DFT results

HfPtVS6 (P-31c, no. 163) by HSE06+D3(BJ) => largest on-site spin moment 1.501 μ_B
NaAc2RuSe6 (Fm-3m, no. 225) by PBEsol (remark: not the ground state) => largest on-site spin moment 0.759 μ_B
TiNi7 (P-6m2) by PBEsol+SOC => largest on-site spin moment 0.280 μ_B, magnitude of the largest atomic orbital magnetic moment 0.028 μ_B
Ce2SeH4 (R-3m, no. 166) by HSE06 => largest on-site spin moment 0.967 μ_B
LuNdO2 (R-3m, no. 166), on the lattice of GdNdO2 by HSE06 => largest on-site spin moment 3.042 μ_B
Sr8RuIrO12 (R-3) by PBEsol => largest on-site spin moment 1.572 μ_B
W2Fe3Si (P6_3/mmc, no. 194), spins 120° order by PBEsol => largest on-site spin moment 0.857 μ_B, total energy with respect to the ferromagnetically initialised state 81.62 meV per Fe atom, density of electronic states g(E) within roughly 0.4 eV on either side of the Fermi level 1.430 states/eV per atom
Ca3CoO (Pm-3m, no. 221), spins parallel by PBEsol+SOC => largest on-site spin moment 1.330 μ_B, magnitude of the largest atomic orbital magnetic moment 0.169 μ_B
InCrBF6 (P1), spins 120° spiral by LDA+U => largest on-site spin moment 3.778 μ_B, ΔE relative to the FM-initialised state -0.104 meV per Cr atom
LiLa2RuO6 (C2/m, no. 12), -1.2% biaxial strain in the (001) plane by HSE06 => largest on-site spin moment 2.116 μ_B, elastic strain energy 2.828 meV atom⁻¹, mean in-plane normal stress in the tension-positive convention -2.905 GPa; vs expt.: unstrained LiLa2RuO6 (P21/c): ordered moment = 2.2 μB (for Ru, give or take 0.2, by neutron diffraction)
NaCl-type TbTe, -1% biaxial strain in the (110) plane by HSE06 => largest on-site spin moment 5.979 μ_B
CdMoF6 (R-3), +0.8% biaxial strain in the (0001) plane by WC => largest on-site spin moment 1.544 μ_B, elastic strain energy 0.191 meV atom⁻¹, mean in-plane normal stress in the tension-positive convention 0.178 GPa
Ca2MnO3 (Immm, no. 71) by PBE0 => largest on-site spin moment 4.549 μ_B, median of the optical transition energies 11.79 eV
Ba2LaIrO6 (C2/m, no. 12), +1% biaxial strain in the (001) plane, other dimensions held by HSE06 => largest on-site spin moment 1.297 μ_B
BaNiO2 (P3_121, no. 152), spins up-up-down by r2SCAN => largest on-site spin moment 1.423 μ_B
AlFeO3 (R3c, no. 161) by HSE06 (remark: not the ground state) => largest on-site spin moment 4.216 μ_B